We ran PET-OMAD-S (machine-learned potential) on rhombohedral Hg4ZnSeTe4 (R3m) and found that its average volume per atom is 32.1 Å³ per atom.
When Mg3GaN (Pm-3m) is calculated with PET-MAD-S 1.6 (machine-learned potential), the average volume per atom is 15.5 Å³ per atom.
We ran PBEsol on α-Bi2O3 (P21/c) and found that its average volume per atom is 16.2 Å³ per atom. In the lab, it shows a volume of 16.47 Å³/atom (diffraction).
We ran MACE-MPA-0 (machine-learned potential) on rhombohedral HgSnCO (R3m) and found that its average volume per atom is 17.1 Å³ per atom.
When rhombohedral CuAlO2 (R3m) is calculated with MACE-MPA-0 (machine-learned potential), the average volume per atom is 11.6 Å³ per atom. When CuAlO2 (R-3m) is measured, the volume is 10.04 Å³/atom (diffraction).
We ran PBEsol on orthorhombic ScVGaAs (Pmn21) (under 16 GPa) and found that its average volume per atom is 14.5 Å³ per atom.
We ran PET-OMat-S (machine-learned potential) on tetragonal Zr2Al (I4/mcm) ((001) plane strained biaxially by +1.6%) and found that its average volume per atom is 21.3 Å³ per atom.
We ran MACE-MPA-0 (machine-learned potential) on orthorhombic La2YScO6 (Amm2) and found that its average volume per atom is 15.3 Å³ per atom.
We ran PET-OMat-S (machine-learned potential) on spinel Si3N4 (under 16 GPa) and found that its average volume per atom is 8.0 Å³ per atom. In experiments on Si3N4 (P63/m) at ambient pressure, the volume is 10.39 Å³/atom (150 K, diffraction).
We ran BLYP on rhombohedral CdHgSe2 (R3m) and found that its average volume per atom is 32.1 Å³ per atom.
When trigonal V2NbN3 (P-3m1) is calculated with SevenNet-l3i5 (machine-learned potential), the average volume per atom is 9.4 Å³ per atom.
We ran PBE on tetragonal CoNiCu (I4mm) and found that its average volume per atom is 11.2 Å³ per atom.
We ran PBE on orthorhombic GeSc2SeTe3 (Imm2) (under 0.5 GPa) and found that its average volume per atom is 27.9 Å³ per atom.
When rhombohedral Ba2CuO2Cl (R-3m) ((0001) plane strained biaxially by +2%) is calculated with PBEsol, the average volume per atom is 24.7 Å³ per atom. In experiments on unstrained Ba2CuO2Cl (R-3m), the volume is 24.99 Å³/atom (diffraction).
We ran PBE+U on cubic EuCu4P12 (Im-3) and found that its average volume per atom is 16.2 Å³ per atom.
We ran PET-MAD-S 1.6+D3(BJ) (machine-learned potential) on monoclinic GaTaAs2I2 (Pm) (under 1 GPa) and found that its average volume per atom is 25.9 Å³ per atom.